Calculated properties

With PW91, we obtain for hexagonal diamond Si in P6₃/mmc, No. 194 (-0.5% uniaxial deformation along [1-100]) a volume of 20.4 Å³ per atom. In experiments on unstrained Si (Fd-3m), the volume is 20.02 Å³/atom (298 K, diffraction).